Computed values

HISS run on tetragonal C1 Hf1 N2 Nb2(110) surface (I4mm), 4.4 Å film finished: theoretical bandgap = 0.00 eV
HSE06 run on tetragonal Nb2 O6 Ta1(100) surface (P4₂/mnm), 9.8 Å film (remark: doubtful: it includes the strain energy of another functional's geometry) finished: γ_surf = 0.80 J/m^2
PBEsol run on monoclinic Au1 K1 Rb1 Sb1 (P2₁/m), cesium-for-rubidium substitution, 1 in 8 finished: substitution energy E_sub = -0.06 eV
PBEsol run on monoclinic silver indium selenide (P2₁) finished: atomic volume = 27.4 A^3/atom [experiment: AgInSe2 (I-42d): volume 27.27 Å³/atom (diffraction)]
vdW-DF3-opt1 run on tetragonal Mo1 Si8 V1 W2 (P4/mmm) finished: electronic DOS in a window of about ±0.4 eV centered on the Fermi energy = 0.237 states/eV per atom
r2SCAN+SOC run on AgSn2InTe4 (P2/m), neutral Sn-on-Te antisite (next to 1 Ag, 2 In and 3 Sn), 32-atom cell finished: electronic DOS in a window of about ±0.4 eV centered on the Fermi energy = 0.354 states/eV per atom
HSE06 run on Y2RhSi3 (P63/mmc), Ca substituting for Y (next to 12 Si), 1 in 8 finished: electronic DOS in a window of about ±0.4 eV centered on the Fermi energy = 0.255 states/eV per atom
HSE06 run on monoclinic Ge1 Mg2 O6 Si1 (C2/m) finished: average bond length from Mg to its 8 closest atoms = 2.213 Å
r2SCAN run on orthorhombic Ag1 Cu1 La2(010) surface (Pmn2₁), 7.5 Å film finished: electronic DOS in a window of about ±0.2 eV centered on the Fermi energy = 0.903 states/eV per atom
r2SCAN+rVV10+SOC run on rhombohedral I6 Li2 Te1 (R3̄) finished: mh* (harmonic average over directions) = 1.162 mₑ
PBEsol run on tetragonal In3 Ti2 (P4/m) finished: atomic volume = 19.2 A^3/atom
PBEsol run on orthorhombic Co1 Yb3(100) surface (Pnma), 3.6 Å film finished: magnetic moment per atom = 0.18 μB per atom